DFT (PBEsol) gives Na2H4InO4Cl (space group P4/nmm) a m_e* of 0.46 m0.
DFT (PBEsol) predicts that Co3PtGe4 (space group C2/m) has a volume of 13.7 A^3/atom.
hybrid DFT (HSE06) gives CrTi2CN2 (space group Fmm2) a ΔH_f of -1.22 eV atom⁻¹.
DFT (r2SCAN) predicts that Ti2PbSr3O9 (space group P-3m1) (using the Sr3PbSn2O9 cell parameters) has a lowest photon energy hν with α ≥ 10 μm⁻¹ of 3.029 eV, a reflectance at 589 nm of 18.65 %, a 589 nm refractive index of 2.520, an extinction coefficient κ (λ = 589 nm) of 0.000, a 193 nm refractive index of 2.131 and an extinction coefficient κ (λ = 193 nm) of 0.980.
r²SCAN+D3(BJ)-ATM gives BaTiO3 (space group Amm2) a minimum optical phonon frequency ω_min at the Γ point (imaginary modes negative) of -78.81 cm^-1, a relative permittivity ε_r (electronic contribution, averaged over directions) of 5.371 and a directionally averaged long-wavelength refractive index of 2.318. Measurements on it find a refractive index of 2.395 (orthorhombic, at 589 nm, least principal value). Measurements on BaTiO3 (P4mm) find an electronic permittivity of 5.76 (square of refractive index).
hybrid DFT (HSE06) predicts that YTeF (space group P63/mmc) (+3.6% strain along [11-20], no Poisson relaxation) has a calculated lowest direct bandgap of 1.877 eV, a strain energy of 8.859 meV/atom and a uniaxial stress (+ tensile, − compressive) of 3.171 GPa.
r²SCAN+rVV10 gives AlV3 (space group Cmcm) a volume of 13.6 A^3/atom.
DFT (r2SCAN) gives Cu2ZrSe2Te (space group Imm2) (remark: doubtful) a m_e* of 1.33 m0.
MACE-MPA-0 (machine-learned potential) gives Co2PtGe2 (space group P4/mbm) an incompressibility of 168 GPa.
DFT (PBEsol) gives Mg2SrSb2O8 (space group R-3) ((0001)-plane biaxial strain: +0.75%) a calculated band gap of 1.67 eV.
r²SCAN+D3(BJ) predicts that C10H2F4O2S (space group P-1) (at 4 GPa) has a lattice constant a of 5.318 Å, a ρ_calc of 2.335 g/cm3, an average distance from each atom to its closest neighbor of 1.305 Å, a smallest first-neighbour distance of sulfur of 1.708 Å, a largest S–ligand distance in the first coordination shell of 1.710 Å and a volumetric change of -15.24 %. Measurements on C10H2F4O2S (P-1) find a = 5.802 Å (single crystal, 120 K, single-crystal X-ray diffraction, on the paper's own axes).
PET-OMAD-S (machine-learned potential) predicts that GaTlCs2Cl6 (space group P4/mmm) has a ΔH_f of -1.39 eV atom⁻¹.